Benchmark for SrNi2As2 (I4/mmm)

### Band gap
| source | value | notes |
|---|---|---|
| DFT-HSE06 | 0.00 eV | calculated |
| PBEsol+DMFT | 0.00 eV | calculated |
| RPBE | 0.00 eV | calculated |
| DFT-PBE | 0.00 eV | calculated |
| revPBE | 0.00 eV | calculated |
| SCAN | 0.00 eV | calculated |
| rVV10 | 0.00 eV | calculated |
| HSE12s | 0.00 eV | calculated |
| DFT-r2SCAN | 0.00 eV | calculated |
| optB88-vdW | 0.00 eV | calculated |
| r2SCAN+rVV10 | 0.00 eV | calculated |
| DFT-PBEsol | 0.00 eV | calculated |
| DFT (LDA) | 0.00 eV | calculated |
| BEEF-vdW | 0.00 eV | calculated |
| measured | 0 eV | a metal, no gap |